First-principles data

When W5GeSi9 (Imm2) (-1.2% uniaxial strain along [010]) is calculated with GGA-PBEsol, the lattice constant a is 3.226 angstrom, the lattice parameter b is 15.90 angstrom, the unit-cell edge length c is 7.875 angstrom, the density is 10.23 g/cc, the avg. NN distance r<sub>NN</sub> is 2.594 angstrom and the shortest W nearest-neighbour distance is 2.583 angstrom.
We ran LDA on Al2NP (R3m) (+1% uniaxial strain along [1-100]) and found that its cell volume per atom is 14.7 Å³/atom.
We ran GGA-PBEsol on W<sub>3</sub>GeSi<sub>5</sub> (Cm, monoclinic) (ε<sub>biax</sub> = -3% in the (010) plane) and found that its longest Ge–neighbour distance in the first coordination sphere is 2.643 angstrom and its out-of-plane strain ε<sub>⊥</sub> for the (010) orientation is 1.098 %.
When MnFe2Pd3Ni6 (Pmm2) (+2.4% biaxial strain in the (001) plane) is calculated with optB88-vdW, the N(E) within ~0.4 eV of E<sub>F</sub> is 0.879 states/eV per atom, the spin polarisation in the vicinity of the Fermi level is -45.87 % and the maximum spin magnetic moment on a single atom is 3.513 Bohr magnetons.
We ran r²SCAN on SrCoSi<sub>2</sub>O<sub>6</sub> (C2/c, monoclinic) and found that its magnetic moment is 0.30 μ_B/atom.
We ran GGA-PBEsol on Au2Pb (Fd-3m) and found that its cell volume per atom is 20.9 Å³/atom. In experiments on it, the volume is 20.75 Å³/atom (diffraction).
When GaAlAsSb (I2<sub>1</sub>2<sub>1</sub>2<sub>1</sub>, orthorhombic) is calculated with PET-OMAD-S (machine-learned potential), the Debye temperature from elastic wave velocities is 295.7 K.
We ran CHGNet 0.3.0+D3(BJ) (machine-learned potential) on Ca2SnO4 (Pbam) and found that its cell volume per atom is 13.2 Å³/atom. Experiment gives it a volume of 13.02 Å³/atom (diffraction).
When a two-dimensional crystal of SnPtS<sub>3</sub>Se is calculated with HSE03 (remark: doubtful), the E<sub>vac</sub> − E<sub>CBM</sub> is 4.85 eV.
When HgFI (P-4m2, tetragonal) is calculated with LDA, the heat of formation is -1.10 eV atom⁻¹.
We ran PET-MAD-S 1.6 (machine-learned potential) on Cr<sub>3</sub>B<sub>4</sub> (Immm, orthorhombic) (+2% biaxial strain parallel to (001), zero out-of-plane strain) and found that its strain energy per atom is 11.86 meV atom⁻¹ and its direction-averaged in-plane stress σ<sub>ip</sub> (positive for tension) is 11.66 GPa.
We ran GGA-PBE on BaAg<sub>2</sub>SnSe<sub>4</sub> (I222, orthorhombic) and found that its cell volume per atom is 29.5 Å³/atom. Experimentally, BaAg2SnSe4 (I222) has a volume of 27.81 Å³/atom (298 K, diffraction).
When Li2VNbO6 (R3) is calculated with GGA-PBE, the hole eff. mass (directional harmonic avg.) is 2.354 m_0.
We ran r²SCAN on CaAgAs (P-62m) (+1.6% biaxial strain in the (0001) plane) and found that its cell volume per atom is 21.9 Å³/atom. When unstrained CaAgAs (P-62m) is measured, the volume is 21.32 Å³/atom (diffraction).
We ran GGA-PBEsol on D022-TiGa3 (I4/mmm) and found that its cell volume per atom is 15.4 Å³/atom. Experiment gives TiGa3 (I4/mmm) a volume of 15.67 Å³/atom (diffraction).
When NaAlAsI (Fmmm, orthorhombic) (ε<sub>biax</sub> = -0.5% in the (010) plane) is calculated with GGA-PBE, the lattice constant a is 6.877 angstrom, the lattice parameter b is 11.11 angstrom, the unit-cell edge length c is 11.66 angstrom, the density is 3.754 g/cc, the avg. NN distance r<sub>NN</sub> is 2.768 angstrom and the shortest Na nearest-neighbour distance is 3.385 angstrom.